Computed values

LDA+U gives Eu2CuH6 (P-3m1, trigonal) a density of states within about 0.2 eV of the Fermi level of 0.208 states/eV per atom, a spin polarisation near the Fermi level of 29.66 % and a largest spin moment on one atom of 6.670 μB.
r2SCAN meta-GGA predicts that Cs2IrF6 (Fm-3m, cubic) has a density of states within about 0.2 eV of the Fermi level of 0.912 states/eV per atom, a spin polarisation near the Fermi level of -100 % and a largest spin moment on one atom of 0.717 μB.
r2SCAN+rVV10 gives V6MoMn (Cmmm) a density of states within about 0.2 eV of the Fermi level of 1.077 states/eV per atom.
DFT (PBEsol) gives Zr2NbRh2 (Immm) a density of states within about 0.2 eV of the Fermi level of 0.939 states/eV per atom, a shear modulus (Hill average) of 39.70 GPa, a Young's modulus (Hill average) of 110.6 GPa, a Poisson's ratio (Hill average) of 0.393, a longitudinal speed of sound in a polycrystal of 5.103 km/s and a transverse speed of sound in a polycrystal of 2.140 km/s.
LAK gives Ca2PdAu3Cd2 (P3m1, trigonal) a density of states within about 0.2 eV of the Fermi level of 0.351 states/eV per atom.
vdW-DF2 predicts that Hf3Si (Pmmn, orthorhombic) (on the lattice of Ti3Si) has a density of states within about 0.2 eV of the Fermi level of 0.557 states/eV per atom.
DFT (PBEsol) gives FePd2Ni (I4/mmm, tetragonal) a density of states within about 0.2 eV of the Fermi level of 0.957 states/eV per atom, a mean Fermi velocity of 2.661 10⁵ m/s, a spin polarisation near the Fermi level of -61.39 %, a largest spin moment on one atom of 3.065 μB, a magnetocrystalline anisotropy (positive for an easy axis) of -0.144 meV/atom and a magnetocrystalline anisotropy per volume (positive for an easy axis) of -1.794 MJ/m³.
MVS predicts that RuPdGe2Si2 (R-3m, rhombohedral) (on the lattice of RuNiGe2Si2) has a density of states within about 0.2 eV of the Fermi level of 0.330 states/eV per atom.
r2SCAN meta-GGA predicts that Ba3Ga2Ge2 (Immm) (-2.4% biaxial strain in the (001) plane) has a density of states within about 0.2 eV of the Fermi level of 0.390 states/eV per atom, an energy relative to the unstrained cell of 9.763 meV/atom and a mean in-plane stress, positive in tension of -2.062 GPa.
r2SCAN meta-GGA predicts that Ta3Ti3Ir2 (R32, rhombohedral) has a density of states within about 0.2 eV of the Fermi level of 0.683 states/eV per atom.
DFT (PBEsol) predicts that SrPdNiSi5 (Imm2, orthorhombic) has a density of states within about 0.2 eV of the Fermi level of 0.273 states/eV per atom.
DFT (PBEsol) predicts that Bi3Sb2Se (Immm, orthorhombic) has a density of states within about 0.2 eV of the Fermi level of 0.535 states/eV per atom.
r2SCAN meta-GGA gives A15 V3Pd (+2.4% shear strain between [110] and [001]) a density of states within about 0.2 eV of the Fermi level of 1.498 states/eV per atom, an energy relative to the unstrained cell of 1.662 meV/atom and a shear stress of 1.664 GPa.
r2SCAN meta-GGA gives Ta3NbRu3Co (Amm2) (+4.5% shear strain between [100] and [001]) (remark: doubtful: the average over energy may be far from the value at the Fermi level itself, and can even change the other way) a density of states within about 0.2 eV of the Fermi level of 0.797 states/eV per atom.
DFT (PBEsol) gives UNiGa5 (P4/mmm, tetragonal) (remark: not the ground state) a density of states within about 0.2 eV of the Fermi level of 0.978 states/eV per atom and a spin polarisation near the Fermi level of 44.61 %.
DFT-LDA gives MgHg3S2Se2 (R-3m, rhombohedral) a density of states within about 0.2 eV of the Fermi level of 0.423 states/eV per atom.
DFT (PBEsol) predicts that RhCo3Al4 (P4/mmm, tetragonal) has a density of states within about 0.2 eV of the Fermi level of 0.494 states/eV per atom.
r2SCAN meta-GGA gives Ru7Rh2Ni (P3m1, trigonal) (-4.5% biaxial strain in the (0001) plane) a density of states within about 0.2 eV of the Fermi level of 0.946 states/eV per atom, an energy relative to the unstrained cell of 126.8 meV/atom and a mean in-plane stress, positive in tension of -37.63 GPa.
MS0 gives Hf2TaSe4Te2 (C2/m, monoclinic) (+0.75% shear strain between [010] and [001]) a density of states within about 0.2 eV of the Fermi level of 0.363 states/eV per atom.
r2SCAN meta-GGA gives CoCu7 (Fm-3m, cubic) (remark: not the ground state) a density of states within about 0.2 eV of the Fermi level of 0.332 states/eV per atom, a spin polarisation near the Fermi level of -11.47 % and a largest spin moment on one atom of 1.803 μB.
DFT (PBEsol) gives Ag4Au5Zn (P2/m, monoclinic) (+1% uniaxial strain along [100]) a density of states within about 0.2 eV of the Fermi level of 0.282 states/eV per atom, an energy relative to the unstrained cell of 0.615 meV/atom and a uniaxial stress, positive in tension of 1.118 GPa.
r2SCAN meta-GGA predicts that B2 RuAl has a density of states within about 0.2 eV of the Fermi level of 0.749 states/eV per atom, a mean Fermi velocity of 5.875 10⁵ m/s, a shear modulus (Hill average) of 118.7 GPa, a Young's modulus (Hill average) of 302.5 GPa, an elastic constant C11 of 352.5 GPa and an elastic constant C12 of 158.9 GPa. Experiment gives it a shear modulus of 106 GPa (polycrystal, experimental column of Table 8) and a Young's modulus of 267 GPa (B2).
mBEEF gives Pd2CuAl4 (R-3m, rhombohedral) a density of states within about 0.2 eV of the Fermi level of 0.289 states/eV per atom.
vdW-DF-cx predicts that HfNb4 (C2/m, monoclinic) (on the lattice of TiNb4) has a density of states within about 0.2 eV of the Fermi level of 1.347 states/eV per atom.